First-principles data

Within GW (G₀W₀@r2SCAN), a neutral Ag antisite on the Bi site (Ag_Bi) in orthorhombic Cs4Ag2PBi [No. 38] (32-atom cell) is found to have a theoretical widest band gap in the vicinity of the Fermi level of 0.948 eV and a theoretical energy of the lowest unoccupied state relative to the highest occupied state of 0.948 eV.

A N atom occupying an O lattice site (N_O) (site 3 of 3) in double perovskite WNiCa2O6 (1 in 24) was studied in r²SCAN (remark: doubtful), where its theoretical widest band gap in the vicinity of the Fermi level equals 0.691 eV.

Within HSE06, a Te atom occupying a P lattice site (Te_P) in monoclinic GaRbP [No. 12] (1 in 12) is found to have a theoretical widest band gap in the vicinity of the Fermi level of 0.699 eV and a theoretical energy of the lowest unoccupied state relative to the highest occupied state of 0.000 eV.

tetragonal magnesium dicarbide [No. 136] was studied in DD-r2SCANH, where its theoretical widest band gap in the vicinity of the Fermi level equals 4.768 eV and its theoretical energy of the lowest unoccupied state relative to the highest occupied state equals 4.768 eV.

Within r2SCAN+rVV10, a P atom occupying a Ge lattice site (P_Ge) in tetragonal hafnium germanate [No. 88] (1 in 8) is found to have a theoretical widest band gap in the vicinity of the Fermi level of 4.811 eV and a theoretical energy of the lowest unoccupied state relative to the highest occupied state of 0.000 eV.

Within r²SCAN, a Ga atom occupying a Si lattice site (Ga_Si) in orthorhombic InCuSiO4 [No. 74] (1 in 6) is found to have a theoretical widest band gap in the vicinity of the Fermi level of 0.228 eV and a theoretical energy of the lowest unoccupied state relative to the highest occupied state of 0.000 eV.

InAl3P4 [R3m] was studied in TM, where its theoretical widest band gap in the vicinity of the Fermi level equals 1.166 eV and its theoretical energy of the lowest unoccupied state relative to the highest occupied state equals 1.166 eV.

A K atom occupying a Cs lattice site (K_Cs) (site 2 of 2) in trigonal Cs3As2Cl9 [No. 164] (16.7% K) was studied in MVS, where its theoretical widest band gap in the vicinity of the Fermi level equals 3.126 eV and its theoretical energy of the lowest unoccupied state relative to the highest occupied state equals 3.126 eV.

A Cs atom occupying a Rb lattice site (Cs_Rb) in orthorhombic VCu2RbS4 [No. 40] (1 in 4) was studied in LDA, where its theoretical widest band gap in the vicinity of the Fermi level equals 1.096 eV and its theoretical energy of the lowest unoccupied state relative to the highest occupied state equals 1.096 eV. In experiments on undoped VCu2RbS4 (Ama2), the band gap is 1.45 eV (optical measurement).

Within r2SCAN+rVV10, a neutral O vacancy defect (Vac_O) in rhombohedral TaSr3LiO6 [No. 167] (44-atom cell) is found to have a theoretical widest band gap in the vicinity of the Fermi level of 3.175 eV and a theoretical energy of the lowest unoccupied state relative to the highest occupied state of 0.990 eV.

A Re atom occupying a Si lattice site (Re_Si) in wurtz-stannite Cu2MgSiS4 (1 in 4) was studied in HSEsol, where its theoretical widest band gap in the vicinity of the Fermi level equals 1.021 eV, its theoretical energy of the lowest unoccupied state relative to the highest occupied state equals 1.021 eV, its total spin magnetic moment of the cell equals 1 μ_B and its maximum site-projected spin moment equals 0.537 μ_B. Experimentally, undoped Cu2MgSiS4 (Pmn21) has a band gap of 3.2 eV (powder, UV/Vis/NIR diffuse reflectance).

Within PBEsol, a Ga atom occupying an Al lattice site (Ga_Al) in monoclinic AlRb6Sb3 [No. 11] (1 in 4) is found to have a theoretical widest band gap in the vicinity of the Fermi level of 0.358 eV and a theoretical energy of the lowest unoccupied state relative to the highest occupied state of 0.358 eV.